According to rVV10, Ge3 O8 Sn5 [Imm2, no. 44] (+2.25% (001) biaxial strain) has an average volume per atom of 18 Å3/atom. At the SevenNet-0 (machine-learned potential) level, MnSiO4 [Cmmm] (+0.5% biaxial strain in the (001) plane) shows an average volume per atom of 9 Å3/atom. At the PBEsol level, As3 Ga4 N1 [P3m1, no. 156] shows an average volume per atom of 20 Å3/atom. At the GFN1-xTB (tight binding) level, Sn3SiGe4 [P3m1] (+1.5% biaxial strain in the (0001) plane) shows an average volume per atom of 28 Å3/atom. According to PBE, tetragonal strontium titanate has an average volume per atom of 12 Å3/atom. Measurements on it find a volume of 11.84 Å³/atom (diffraction). According to PBE, Lu2Ru2GeSi [Pmn21] has an average volume per atom of 18 Å3/atom. According to MACE-MPA-0 (machine-learned potential), Cd3 Mg1 O8 Zn4 [Cm, no. 8] has an average volume per atom of 14 Å3/atom. At the MACE-MPA-0 (machine-learned potential) level, niobium monoxide [Pm-3m, no. 221] (+2% (001) biaxial strain) shows an average volume per atom of 13 Å3/atom. Measurements on unstrained NbO (Pm-3m) find a volume of 12.44 Å³/atom (diffraction). At the PBE+U level, Mn2 Na1 O4 Sc1 [P4/nmm, no. 129] shows an average volume per atom of 13 Å3/atom. According to WC, Ba1 C2 Cl2 N2 Pb1 S2 [Pm, no. 6] has an average volume per atom of 21 Å3/atom. At the PET-OMat-S (machine-learned potential) level, Al1 Ga1 In1 Sb3 [P6_3mc, no. 186] shows an average volume per atom of 32 Å3/atom. At the GFN1-xTB (tight binding) level, Mo2 Re1 Se8 W1 [Pmm2, no. 25] (-2% (010) biaxial strain) (remark: doubtful: it relaxed to a cell whose proportions differ from the given one's by over 8%) shows an average volume per atom of 19 Å3/atom.